Ba3InSi in C2/m was studied in r²SCAN, where its volume equals 41 Å³/atom.
Ti2Ni3 in Cmcm was studied in r²SCAN, where its volume equals 13 Å³/atom.
Within r²SCAN, Rb3Tl2PaO6 in P-3m1 is found to have a volume of 21 Å³/atom.
In experiments on LiGaSiO4 (R3), the volume is 11.64 Å³/atom (diffraction). LiGaSiO4 in R3 was studied in r²SCAN, where its volume equals 12 Å³/atom.
LaRhIrGa2 in I-4m2 was studied in r²SCAN, where its volume equals 19 Å³/atom.
When C6H18F4GeP2 (P21/c) is measured, the volume is 9.65 Å³/atom (100 K, diffraction). Within r2SCAN+rVV10, C6H18F4GeP2 in P2_1/c is found to have a volume of 9 Å³/atom.
Within r2SCAN+rVV10, Sr4AsNTe in Cmcm is found to have a volume of 29 Å³/atom.
Within r2SCAN+rVV10, Ba5Mg2Sb5F in Cmcm is found to have a volume of 34 Å³/atom.
Within r²SCAN, La2Fe3Ni in R-3m is found to have a volume of 18 Å³/atom.
Experiment gives MnSiO3 (P-1) a volume of 11.60 Å³/atom (diffraction). Within r2SCAN+U, MnSiO3 garnet is found to have a volume of 10 Å³/atom.
Ba2Pt4AgSn3 in P-4m2 was studied in r²SCAN, where its volume equals 24 Å³/atom.
Within r2SCAN+rVV10, Rb2LiBaCl5 in Cmc2_1 is found to have a volume of 27 Å³/atom.
Within r²SCAN, Cr5P3 in P6_3/mcm is found to have a volume of 12 Å³/atom.
RhPt14Sb in Cmmm was studied in r²SCAN, where its volume equals 16 Å³/atom.
Within r²SCAN, HfPd6Pt5 in Immm is found to have a volume of 15 Å³/atom.
Within r2SCAN+rVV10, Cs2EuBr4 in I4/mmm is found to have a volume of 43 Å³/atom.
Within r²SCAN, Ni4GaGe3 in Pmc2_1 is found to have a volume of 13 Å³/atom.
LaYGa6 in P-6m2 was studied in r²SCAN, where its volume equals 20 Å³/atom.
Within r2SCAN+rVV10, Rb4K3LiBr8 in R-3m is found to have a volume of 36 Å³/atom.
Experimentally, Yb(CH3ON)2(HCO2)3 (C2) has a volume of 9.70 Å³/atom (293 K, diffraction). Within r²SCAN, Yb(CH3ON)2(HCO2)3 in C2 is found to have a volume of 10 Å³/atom.
Within r²SCAN, NbPt6Zn in P4/mmm is found to have a volume of 15 Å³/atom.
Within r2SCAN+rVV10, CsRbSnSe3 in C2/m is found to have a volume of 37 Å³/atom.
Within r²SCAN, Sc4Ni7Ge6 in Im-3m is found to have a volume of 14 Å³/atom.
Within r2SCAN+rVV10, C12H12Ag2CoN8 in P-421c is found to have a volume of 11 Å³/atom.
Th2PuO6 in P-3m1 was studied in r2SCAN+U, where its volume equals 14 Å³/atom.
AgRhSnS3 in Cmcm was studied in r²SCAN, where its volume equals 21 Å³/atom.
Within r²SCAN, BaAgZn in P-6m2 is found to have a volume of 29 Å³/atom.
SrMg6Au4 in P-6m2 was studied in r²SCAN, where its volume equals 21 Å³/atom.
Within r²SCAN, TlMnPaO6 in P312 is found to have a volume of 13 Å³/atom.
Within r²SCAN, Ba2Sc2O5 in P4/mmm is found to have a volume of 16 Å³/atom.
Within r²SCAN, BaBe8As6 in R-3 is found to have a volume of 18 Å³/atom.
Within r²SCAN, LiBaPu2N4 in Cmcm is found to have a volume of 15 Å³/atom.